Calculated properties

Task: estimate the B1WC result for Br6InKSr2 [No. 146].
Answer: calculated smallest direct gap 4.489 eV

Task: estimate the HSE06 result for ilmenite-type LiNbO3 [R-3] (+2% biaxial strain in the (11-20) plane, other dimensions held).
Answer: calculated smallest direct gap 5.561 eV, E(ε) − E(0) 5.046 meV atom⁻¹ and average in-plane stress (σxx + σyy)/2 (tensile > 0) 3.470 GPa
In experiments on unstrained LiNbO3 (R3c), the smallest direct gap is 4.0 eV (single crystal, 298 K, direct transition).

Task: estimate the rVV10 result for BiC2O3 [No. 12] ((100) biaxial strain, ε = -0.8%).
Answer: calculated smallest direct gap 2.345 eV

Q: What does r2SCAN give for Ca2LiNTe [No. 123]?
A: The calculated smallest direct gap is 0.724 eV.

Task: estimate the PBEsol result for HfO3Pb [No. 160].
Answer: calculated smallest direct gap 2.941 eV
Experimentally, HfO3Pb (perovskite, Pbam) has a band gap of 3.4 eV (optical measurement).

Task: estimate the LDA result for 2H-S2Sn [No. 164] (strained +2.4% in shear between [0001] and [11-20]).
Answer: calculated smallest direct gap 1.694 eV
As measured, unstrained S2Sn (P-3m1) has a smallest direct gap of 2.88 eV (optical measurement).

Q: What does rVV10 give for Cl3Sn [No. 12] (P = 6 GPa) (remark: doubtful: the cells may differ in a second way, such as a distortion that only some of them made, so their differences needn't come from the stated change)?
A: The calculated smallest direct gap is 1.395 eV.

Task: estimate the HISS result for SnZn3Se2Te2 [R3m].
Answer: calculated smallest direct gap 1.384 eV

Task: estimate the HSE06 result for O6Sr2TaTl [No. 12].
Answer: calculated smallest direct gap 3.910 eV

Task: estimate the HSE06 result for ordered Mg0.5Hg0.5Te [No. 31].
Answer: calculated smallest direct gap 1.285 eV

Task: estimate the HISS result for ordered Rb0.5K0.5BrF [No. 63] (+3% biaxial strain in (100), no Poisson relaxation).
Answer: calculated smallest direct gap 4.057 eV

Q: What does r2SCAN give for KNbO3 [P4mm] (+2% uniaxial strain along [001])?
A: The calculated smallest direct gap is 2.952 eV.

Task: estimate the N12-SX result for chalcostibite CuS2Sb [No. 62] ((100) biaxial strain, ε = +1.2%).
Answer: calculated smallest direct gap 1.522 eV
Experimentally, unstrained CuS2Sb (orthorhombic chalcostibite, Pnma) has a smallest direct gap of 1.41 eV (powder, UV-VIS-NIR diffuse reflectance).

Task: estimate the HSE06 result for Sc2S3 [C2/m].
Answer: calculated smallest direct gap 2.540 eV
When Sc2S3 (Fddd) is measured, the band gap is 2.8 eV.

Task: estimate the LDA (VWN) result for vacancy-ordered double perovskite Cl6Rb2Zr.
Answer: calculated smallest direct gap 3.530 eV

Task: estimate the HSE06 result for ordered Cd0.5Hg0.5Te [No. 160].
Answer: calculated smallest direct gap 0.518 eV

Q: What does r2SCAN give for AsIn2LiTe2 [No. 119]?
A: The calculated smallest direct gap is 0.983 eV.

Task: estimate the DD-RSH-CAM result for NaCa2AsO [P4/mmm] (on the lattice of NaCa2SbO).
Answer: calculated smallest direct gap 1.905 eV

Q: What does HSE06+D3(BJ) give for HfS5SeSn2 [No. 8] (ε_[001] = -1.5%, uniaxial)?
A: The calculated smallest direct gap is 1.680 eV.

Task: estimate the r2SCAN0 result for ordered In0.5Al0.5Sb [No. 156].
Answer: calculated smallest direct gap 1.942 eV

Q: What does PBE0 give for LaCoH6 [R-3m]?
A: The calculated smallest direct gap is 4.144 eV.

Task: estimate the HSE06 result for ordered ReSTe0.75Se0.25 [No. 160] ((0001) biaxial strain, ε = +0.5%).
Answer: calculated smallest direct gap 1.047 eV, E(ε) − E(0) 0.527 meV atom⁻¹ and average in-plane stress (σxx + σyy)/2 (tensile > 0) 0.953 GPa

Task: estimate the r2SCAN+D3(BJ) result for Br2Se2Zr [No. 12].
Answer: calculated smallest direct gap 1.397 eV

Q: What does r2SCAN give for Bi3Rb3SSe3Te2 [No. 8] (using the K3Bi3Te2SSe3 cell parameters)?
A: The calculated smallest direct gap is 1.450 eV.